Calculated properties

formula & symmetry & case & theory & remark & average volume per atom [Å3/atom] & experimental value \\
\hline
rock-salt CrN & Fm-3m, #225 & - & DFT-PBE & not the ground state; doubtful & 8.9 & volume = 8.92 Å³/atom (diffraction) \\
monoclinic Mn1 P1 Te3 & C2/m, #12 & -1% biaxial strain parallel to (001) & rev-vdW-DF2 & - & 25.9 & - \\
orthorhombic F3 I1 & Cmc21, #36 & - & PET-OMAD-S+D3(BJ) (machine-learned potential) & doubtful: it relaxed to a cell whose proportions differ from the given one's by over 8% & 16.8 & - \\
monoclinic ordered In0.25Al0.75P & Pm, #6 & P = 1 GPa & DFT-PBEsol & - & 21.3 & - \\
orthorhombic Sr3Mg2Gd2Sb6 (strontium magnesium gadolinium antimonide) & Pbam, #55 & - & PBE+U & - & 32.3 & - \\
orthorhombic Ba4Cr2O7 (barium chromium oxide) & Cmce, #64 & - & PBE+U & - & 16.8 & - \\
trigonal ordered ZnS0.625Se0.375 & P3m1, #156 & - & DFT-PBEsol & - & 20.4 & - \\
monoclinic ordered Ge0.5Si0.5O2 & Cc, #9 & - & DFT-r2SCAN & - & 14.7 & - \\
rhombohedral Sb & R-3m, #166 & -1% biaxial strain parallel to (0001) & MACE-MPA-0 (machine-learned potential) & - & 32.2 & unstrained Sb (R-3m): volume = 30.14 Å³/atom (diffraction) \\
rhombohedral As3 Ga7 P4 & R3m, #160 & - & PET-OMat-S (machine-learned potential) & - & 22.1 & - \\
tetragonal ScYAl2As4 (scandium yttrium aluminum arsenide) & I4/mmm, #139 & - & DFT-r2SCAN & - & 21.0 & - \\
matlockite-type BaFI & P4/nmm, #129 & under uniaxial strain of -2.25% in the [110] direction & DFT-r2SCAN & doubtful: it relaxed to a cell whose proportions differ from the given one's by over 8% & 29.3 & unstrained BaFI (P4/nmm): volume = 28.74 Å³/atom (diffraction) \\
Pb2SrIrO6 & Fm-3m & at 9 GPa & DFT-PBEsol & - & 13.9 & - \\
tetragonal Ba2SrRu3O9 (barium strontium ruthenium oxide) & P4/mmm, #123 & - & DFT-PBEsol & - & 12.4 & - \\
anti-CdI2-type Ti2O & - & - & GFN1-xTB (tight binding) & - & 12.6 & - \\
tetragonal As1 Br1 Na4 & I4/mmm, #139 & -2% biaxial strain parallel to (001) & vdW-DF-C09 & - & 27.1 & - \\